PBE+D4 predicts that Al4 S2 Se1 Te1 (#160) has a mean atomic volume of 24 Å³/atom.

LDA gives KLaZr2O6 (I-42m) a mean atomic volume of 13 Å³/atom.

PBEsol gives tetragonal AgInFe<sub>2</sub>Te<sub>4</sub> (I-42m, tetragonal) ((001) biaxial strain, ε = -0.75%) a mean atomic volume of 29 Å³/atom.

RPBE predicts that NaCl-type NaBr (at 1.5 GPa) has a mean atomic volume of 27 Å³/atom. Experimentally, NaBr (Fm-3m) at ambient pressure has a volume of 26.65 Å³/atom (305 K, diffraction).

PBE gives monoclinic Sr<sub>2</sub>Ti<sub>2</sub>Ir<sub>4</sub>Ga (C2/m, monoclinic) a mean atomic volume of 22 Å³/atom.

PBE+D3(BJ) gives trigonal Al<sub>2</sub>GaP<sub>2</sub>As (P3m1, trigonal) a mean atomic volume of 21 Å³/atom.

PBEsol predicts that monoclinic TaNbO<sub>5</sub> (Pm, monoclinic) ([001] axis strained uniaxially by +2%) has a mean atomic volume of 14 Å³/atom.

r²SCAN gives tetragonal TaTiC<sub>2</sub> (P4/mmm, tetragonal) a mean atomic volume of 11 Å³/atom.

MACE-MPA-0 (machine-learned potential) gives Li2PdH4 (I4/mmm) a mean atomic volume of 10 Å³/atom.

PBEsol gives rhombohedral In<sub>5</sub>P<sub>3</sub>As<sub>2</sub> (R3m, rhombohedral) a mean atomic volume of 27 Å³/atom.

PET-OMat-S+D3(BJ) (machine-learned potential) predicts that trigonal Te ([1-100] axis strained uniaxially by -4.5%) has a mean atomic volume of 32 Å³/atom. In the lab, unstrained Te (P3121) shows a volume of 34.00 Å³/atom (diffraction).

MACE-MPA-0 (machine-learned potential) gives trigonal TiMo<sub>3</sub>Al<sub>2</sub>C<sub>2</sub> (P3m1, trigonal) ([0001] axis strained uniaxially by -1%) a mean atomic volume of 13 Å³/atom.

AM05 predicts that hexagonal Be (P6<sub>3</sub>/mmc, hexagonal) ((0001) biaxial strain, ε = -1.6%) has a mean atomic volume of 8 Å³/atom. As measured, unstrained Be (P63/mmc) has a volume of 8.11 Å³/atom (diffraction).

PBEsol gives tetragonal MnCoPd<sub>3</sub>Ni<sub>3</sub> (P-4m2, tetragonal) ([001] axis strained uniaxially by -1%) a mean atomic volume of 12 Å³/atom.

PBE gives Si2N2O (Cmc21) (-1% uniaxial strain along [100]) a mean atomic volume of 12 Å³/atom. Experiment gives unstrained Si2N2O (Cmc21) a volume of 11.81 Å³/atom (diffraction).

PET-MAD-S 1.6 (machine-learned potential) predicts that TiW2NbSi4 (Pmm2) (remark: doubtful: it relaxed to a cell whose proportions differ from the given one's by over 8%) has a mean atomic volume of 16 Å³/atom.

WC predicts that wurtzite CdTe (P6<sub>3</sub>mc, hexagonal) (at 1 GPa) has a mean atomic volume of 34 Å³/atom. Measurements on CdTe (F-43m) at ambient pressure find a volume of 34.01 Å³/atom (diffraction).

PBEsol predicts that monoclinic Tl<sub>6</sub>ClBr<sub>5</sub> (C2/m, monoclinic) has a mean atomic volume of 29 Å³/atom.

EAM (force field) gives 4H-Ag (P63/mmc) a mean atomic volume of 17 Å³/atom. Measurements on it find a volume of 18.04 Å³/atom (diffraction).

MACE-MPA-0 (machine-learned potential) predicts that tetragonal Hf<sub>3</sub>SnO<sub>8</sub> (P-4m2, tetragonal) has a mean atomic volume of 11 Å³/atom.

LDA gives Bi3Sb (Pm) (+0.75% uniaxial strain along [001]) a mean atomic volume of 33 Å³/atom.

PET-MAD-S 1.6 (machine-learned potential) gives Al2AsP (P3m1) a mean atomic volume of 22 Å³/atom.

CHGNet 0.3.0+D3(BJ) (machine-learned potential) gives rhombohedral BiSb<sub>3</sub>Te<sub>6</sub> (R3m, rhombohedral) ((0001) biaxial strain, ε = -3%) a mean atomic volume of 32 Å³/atom.

r²SCAN predicts that orthorhombic Zn<sub>5</sub>Se<sub>3</sub>Te<sub>2</sub> (Imm2, orthorhombic) ([001] axis strained uniaxially by -1%) has a mean atomic volume of 25 Å³/atom.

PET-OMat-S (machine-learned potential) predicts that trigonal HgMn<sub>5</sub>Se<sub>2</sub>Te<sub>4</sub> (P3m1, trigonal) has a mean atomic volume of 31 Å³/atom.

PBE gives orthorhombic IrCo<sub>3</sub> (Cmc2<sub>1</sub>, orthorhombic) ((001) biaxial strain, ε = +1.6%) a mean atomic volume of 12 Å³/atom.

PBE+D3(BJ) predicts that tetragonal In<sub>2</sub>SbAs (P4mm, tetragonal) has a mean atomic volume of 26 Å³/atom.

PBE predicts that Ti3Mn3Sn2 (P-6m2) (+0.5% uniaxial strain along [0001]) (remark: doubtful) has a mean atomic volume of 17 Å³/atom.

r²SCAN gives orthorhombic SnGe<sub>2</sub>Te<sub>3</sub> (Immm, orthorhombic) a mean atomic volume of 28 Å³/atom.

PBE gives orthorhombic B<sub>5</sub>N<sub>2</sub>P<sub>3</sub> (Imm2, orthorhombic) a mean atomic volume of 9 Å³/atom.

PET-OMAD-S (machine-learned potential) predicts that Zr3GeSi2N8 (Pm) has a mean atomic volume of 13 Å³/atom.

PBEsol predicts that orthorhombic VMoGe<sub>4</sub> (Pmc2<sub>1</sub>, orthorhombic) has a mean atomic volume of 15 Å³/atom.